DFT results

| formula | symmetry | case | method | remark | result | measured |
|---|---|---|---|---|---|---|
| CsCuZrS3 | Cmcm | - | LAK | - | formation enthalpy -1.51 eV per atom | - |
| monoclinic B2S3 | P21/c | - | rVV10 | - | lattice parameter a 3.960 Å; cell length b 10.765 Å; length of lattice vector c 18.624 Å; β 97.73 ° | - |
| monoclinic CsInTe2 | No. 15 | - | LAK | - | average volume per atom 46.1 Å3/atom | volume = 42.56 Å³/atom (293 K, diffraction) |
| chalcopyrite-type ZnGeP2 | - | - | DFT-PBEsol | - | K_0 83 GPa | bulk modulus = 79 GPa (energy-dispersive x-ray diffraction in a diamond anvil cell) |
| SmAlO3 | Pnma | - | DFT-HSE06 | - | static ε_r 18.7 | static permittivity = 19 |
| cubic CsSnCl3 | Pm-3m | - | vdW-DF3-opt2 | - | lattice parameter a 5.533 Å | a = 5.589 Å (powder XRD) |
| cubic perovskite KMnF3 | - | - | DFT-PBE | in its own antiferromagnetic order | magnetic moment 0.00 μ_B/atom | - |
| monoclinic Ba2TiO4 | No. 14 | - | revTPSS | - | computed lowest direct bandgap 4.48 eV | - |
| rhombohedral Ba3Cr2O8 | No. 166 | - | PBE0 | - | spin moment at the Cr site 0.75 μB | - |
| cubic Bi12SiO20 | No. 197 | - | revPBE | - | formation enthalpy -1.22 eV per atom | - |
| CeNiC2 | Amm2 | - | r2SCAN+D3 | - | K_0 145 GPa | - |
| orthorhombic GdFeO3 | - | - | DFT-HSE06 | - | computed band gap 3.64 eV | band gap = 2.18 eV (powder, UV-vis diffuse reflectance) |
| cubic Laves phase LaAl2 | No. 227 | - | DFT-PBE | - | K_0 67 GPa | bulk modulus = 69 GPa |
| orthorhombic KNb3O8 | No. 63 | - | DFT-PBEsol | without LO-TO splitting | highest optical phonon frequency at Γ 976 cm-1 | - |
| orthorhombic HoCoO3 | No. 62 | DFT+U geometry obtained with the r2SCAN functional | r2SCANh | 4f levels left out | computed band gap 2.49 eV | - |
| AuBe5-type ZrNi5 | F-43m | - | rev-vdW-DF2 | - | lattice parameter a 6.661 Å | a = 6.707 Å (AuBe5 type, powder) |
| NaOsO3 | Pnma | - | BLYP | - | spin moment at the Os site 0.76 μB | ordered moment = 1 μB (perovskite, for Os) |
| β-PbF2 | - | - | rev-vdW-DF2 | - | computed band gap 4.41 eV | band gap = 5.84 eV (298 K, reflectance) |
| orthorhombic Ba3Ho2P4S16 | No. 60 | at the r²SCAN equilibrium geometry | G0W0 from r2SCAN | 4f levels left out | computed band gap 4.14 eV | - |
| orthorhombic Ca2Ge | - | - | DFT-r2SCAN | - | formation enthalpy -0.72 eV per atom | - |
| orthorhombic GdAlO3 | - | - | DFT-PBEsol | - | formation enthalpy -3.38 eV per atom | formation enthalpy = -1785 kJ/mol (perovskite, 298 K) |
| wurtzite-derived Zn2PN3 | - | at the r²SCAN equilibrium geometry | B3LYP | - | computed lowest direct bandgap 5.40 eV | - |
| orthorhombic Cs2CrO4 | No. 62 | at the r²SCAN equilibrium geometry | diffusion Monte Carlo | - | crystal cohesive energy 4.07 eV per atom | - |
| delafossite AgInO2 | No. 166 | at the r²SCAN equilibrium geometry | G0W0 from r2SCAN, plus r2SCAN's shift by spin-orbit coupling | - | computed lowest direct bandgap 2.70 eV | smallest direct gap = 3.0 eV (3-layer polytype, powder, diffuse reflectance) |